formula	symmetry	system	functional	calculated bandgap energy [eV]	expt.
Hf1 S2 Se4 Zr2	P3m1	at 3 GPa	HSE06+D3(BJ)	0.50	-
W3Te4	P63/m	-1.5% uniaxial strain along [1-100]	r²SCAN	0.00	-
Mo3 S4 Se2	P3m1	on the lattice of Zr3S4Se2	r2SCAN+rVV10	0.00	-
Al1 Te1	R$\bar{3}$m	started as C2/m	mTASK	2.19	-
Li2 O1	P4$_{2}$/mnm	started as Pnnm	WC	3.51	Li2 O1 (Fm-3m): band gap 8.0 eV
Na4 S1 Se1	P4/mmm	-	evGW0@r2SCAN	4.25	-
Ba1 P1 Pt3	P4mm	on the lattice of SrPt3P	HSE	0.00	-
O5 Ta2	Cmmm	-	LDA	2.06	O5 Ta2 (phase not stated): band gap 4.0 eV (n-type)
Hf3VC4	Pm-3m	-	GGA-PBEsol	0.00	-
Ge1 Pd5	C2/m	on the lattice of Cu5Ge	BEEF-vdW	0.00	-
S2 Zr1	R$\bar{3}$m	-	HSE	1.58	S2 Zr1 (1T octahedral layered, P-3m1): band gap 1.68 eV
Ga2AlB2N5	Imm2	-	HISS	4.95	-